DFT results

Within r2SCAN+U+rVV10, Li1 Mn1 O4 V1 [Pnma, No. 62] is found to have a maximum atomic magnetic moment μ_max of 4.14 Bohr magnetons, a magnetization of 0.00 T and a magnetic energy difference ΔE = E_other − E_FM (lowest-energy other order) of -26.6 meV per magnetic atom.

InTiO [P1] was studied in r²SCAN, where its maximum atomic magnetic moment μ_max equals 0.69 Bohr magnetons, its magnetization equals 0.00 T and its abs(P(E_F)) equals 0.00 %.

LaRuF7 [P-1] was studied in r2SCAN+rVV10 (remark: the magnetic order is undecided), where its maximum atomic magnetic moment μ_max equals 1.16 Bohr magnetons, its magnetization equals 0.00 T and its magnetic energy difference ΔE = E_other − E_FM (lowest-energy other order) equals -1 meV per magnetic atom.

Experiment gives Mn2P (P-62m) an ordered moment of 0.84 μB (powder, for Mn, neutron diffraction). Within r²SCAN, Fe2P-type dimanganese phosphide [P-62m, No. 189] (remark: the magnetic order is undecided) is found to have a maximum atomic magnetic moment μ_max of 3.47 Bohr magnetons, a magnetization of 1.29 T, an abs(P(E_F)) of 33 % and a magnetic energy difference ΔE = E_other − E_FM (lowest-energy other order) of -26 meV per magnetic atom.

Bi1 Ni1 O6 Y2 [P1, No. 1] was studied in r2SCAN+U+rVV10, where its maximum atomic magnetic moment μ_max equals 1.69 Bohr magnetons, its magnetization equals 0.00 T and its magnetic energy difference ΔE = E_other − E_FM (lowest-energy other order) equals -2 meV per magnetic atom.

When Ca1 Cu1 O2 (P4/mmm) is measured, the ordered moment is 0.51 μB (for Cu). Within HSE06, Ca1 Cu1 O2 [C2/m, No. 12] is found to have a maximum atomic magnetic moment μ_max of 0.72 Bohr magnetons, a magnetization of 0.00 T and a magnetic energy difference ΔE = E_other − E_FM (lowest-energy other order) of -1 meV per magnetic atom.

MgMn2F6 [P42/mnm] was studied in r2SCAN+U, where its maximum atomic magnetic moment μ_max equals 4.26 Bohr magnetons, its magnetization equals 0.00 T and its magnetic energy difference ΔE = E_other − E_FM (lowest-energy other order) equals -7 meV per magnetic atom.

Within r2SCAN+U, O6 Si1 V2 [P2_1/c, No. 14] is found to have a maximum atomic magnetic moment μ_max of 0.76 Bohr magnetons, a magnetization of 0.12 T and a magnetic energy difference ΔE = E_other − E_FM (lowest-energy other order) of -6.5 meV per magnetic atom.

Within r²SCAN, Hf2 N1 Ni5 [Cmcm, No. 63] (remark: the magnetic order is undecided) is found to have a maximum atomic magnetic moment μ_max of 0.57 Bohr magnetons, a magnetization of 0.13 T, an abs(P(E_F)) of 33 % and a magnetic energy difference ΔE = E_other − E_FM (lowest-energy other order) of 0.0 meV per magnetic atom.

Within r²SCAN, Ca1 Co1 Cr1 Se6 V1 [P1, No. 1] (remark: the magnetic order is undecided) is found to have a maximum atomic magnetic moment μ_max of 2.85 Bohr magnetons, a magnetization of 0.28 T, an abs(P(E_F)) of 97 % and a magnetic energy difference ΔE = E_other − E_FM (lowest-energy other order) of 3 meV per magnetic atom.

Within r2SCAN+rVV10, Bi1 O5 Ru2 [P2_1, No. 4] is found to have a maximum atomic magnetic moment μ_max of 0.36 Bohr magnetons, a magnetization of 0.01 T and an abs(P(E_F)) of 2 %.

Na2 Nb1 Te5 Ti2 [Pmm2, No. 25] was studied in r²SCAN, where its maximum atomic magnetic moment μ_max equals 1.15 Bohr magnetons and its magnetic energy difference ΔE = E_other − E_FM (lowest-energy other order) equals -14 meV per magnetic atom.